Simulation summary

## WSeTe, isolated sheet
DFT-PBEsol results
computed minimum direct band gap: 1.430 eV

## cubic ZnS, +0.75% shear deformation between [001] and [110]
PET-MAD-S 1.6 (machine-learned potential) results
strain energy per atom: 0.149 meV atom⁻¹
shear stress τ: 0.341 GPa

## Cu5NiSn2 in Pmm2, -0.8% uniaxial strain along [010]
DFT-r2SCAN results
computed band-gap energy: 0.0 eV

## WGeSi2O8 in C2/m, #12, uniaxial strain ε = -0.5% along [010]
PET-OMat-S (machine-learned potential) results
strain energy per atom: 0.319 meV atom⁻¹
applied uniaxial stress (σ > 0 for tension): -2.103 GPa

## cubic SrTiO3, in the unit cell of BaTiO3
PBE+U results
remark: doubtful
hole eff. mass (directional harmonic avg.): 1.228 m_0

## GaN in R-3m, #166
LAK results
computed band-gap energy: 1.5 eV
measured: GaN (wurtzite, P63mc): band gap 3.45 eV (298 K)

## BN in P63/mmc, #194, +1% biaxial strain parallel to (0001), zero out-of-plane strain
vdW-DF-C09 results
conduction-band effective mass: 0.54 m_0

## WMoSe4, isolated sheet, strained +1% along both in-plane axes
DFT-PBEsol results
remark: doubtful
conduction-band effective mass: 0.42 m_0

## InAl4 in I4/mmm, #139
DFT-r2SCAN results
computed band-gap energy: 0.0 eV

## HfPtSe4 in P2/m
SCAN results
computed band-gap energy: 0.3 eV

## HgFeAl4O8 in F-43m
r2SCAN+rVV10 results
remark: doubtful
N(E) within ~0.4 eV of EF: 0.202 states/eV per atom
spin polarization around the Fermi energy: -97.67 %

## VPd15Ga2Al2 in P4/mmm
DFT-PBE results
maximum atom-resolved spin moment: 0.000 Bohr magnetons

## Ge4Se3S in Cmc21, #36
DFT-r2SCAN results
remark: doubtful: it includes the strain energy of another functional's geometry
E − E(Pm ordering): -0.786 meV atom⁻¹

## MgZn2S2Se in P3m1, #156, at 2 GPa
r2SCAN+D4 results
average volume per atom: 21 A^3/atom

## MnP-type NiGe, biaxially strained by +2% in the (010) plane
SCAN results
N(E) within ~0.2 eV of EF: 0.332 states/eV per atom

## CoCu in P63/mmc, #194
DFT (LDA) results
N(E) within ~0.2 eV of EF: 1.050 states/eV per atom
avg. Fermi velocity vF: 3.105 10⁵ m/s
spin polarization around the Fermi energy: -61.71 %
maximum atom-resolved spin moment: 1.429 Bohr magnetons

## t-HfO2, -3% biaxial strain parallel to (110), zero out-of-plane strain
HSE06@PBE results
computed minimum direct band gap: 6.401 eV
measured: unstrained HfO2 (phase not stated): smallest direct gap 5.9 eV

## MgSnN2 in P3m1
PBE0 results
computed band-gap energy: 1.3 eV
measured: MgSnN2 (alloy, Fm-3m): band gap 2.3 eV

## HfSnO4 in P21/m, #11
DFT-PBE results
average volume per atom: 12 A^3/atom

## HgInO2 in P4mm, on the lattice of AuInO2
PBE+D3(BJ) results
avg. NN distance rNN: 2.202 Å
average Hg-site bond length (4 nearest neighbors): 2.364 Å

## tiemannite (HgSe), at 1 GPa
DFT-PBEsol results
remark: without LO-TO splitting
highest-frequency Γ mode without LO–TO splitting: 130 1/cm
measured: HgSe (F-43m) at ambient pressure: highest zone-centre phonon 132 cm⁻¹ (far-infrared reflectivity)

## PtSnV2Se8 in P3m1, #156, biaxially strained by +2% in the (0001) plane
rev-vdW-DF2 results
N(E) within ~0.4 eV of EF: 0.550 states/eV per atom
spin polarization around the Fermi energy: 69.65 %
maximum atom-resolved spin moment: 1.392 Bohr magnetons
strain energy per atom: 6.475 meV atom⁻¹
average in-plane stress (tensile positive): 2.262 GPa

## NiZn in P-6m2, #187
DFT-PBE results
remark: doubtful: it includes the strain energy of another functional's geometry
E_f: -0.1 eV per atom

## Co3Pd in R-3m, #166, biaxially strained by -3% in the (0001) plane
DFT-PBEsol results
a-axis length: 2.480 Å
unit-cell edge length c: 25.11 Å
ρ: 10.55 g/cm3
avg. NN distance rNN: 2.443 Å
minimum distance from Pd to its nearest neighbors: 2.480 Å
longest Pd bond length in the first coordination shell: 2.642 Å

## Ta2Mo2S5Se3 in Pm, #6, biaxially strained by +1% in the (001) plane
PBE+D3(BJ) results
remark: doubtful
N(E) within ~0.4 eV of EF: 0.452 states/eV per atom

## Ta2Ag in Cmmm, #65
DFT-r2SCAN results
N(E) within ~0.2 eV of EF: 0.833 states/eV per atom

## Fe2Co2PdPtMnNi in R3m, at 3 GPa
DFT-PBE results
magnetic moment: 1.7 Bohr magnetons per atom

## SrCaO2 in R-3m, +1.2% uniaxial strain along [0001]
rigid-ion Morse (force field) results
average volume per atom: 15 A^3/atom

## TiSiC2 in P3m1, #156, P3m1 ordered phase, 38% dissimilar pairs
DFT-PBE results
ρ: 3.514 g/cm3
avg. NN distance rNN: 1.943 Å
a-axis length: 3.196 Å
unit-cell edge length c: 21.37 Å

## ScLuAl2O6 in I-42m, #121
DFT-PBE results
average volume per atom: 10 A^3/atom

## CaCu2Ge2 in I4/mmm, #139
SCAN results
remark: doubtful: it includes the strain energy of another functional's geometry
E_f: -0.4 eV per atom

## Sr2SnTiO6 in Pmm2
DFT (LDA) results
E_f: -3.0 eV per atom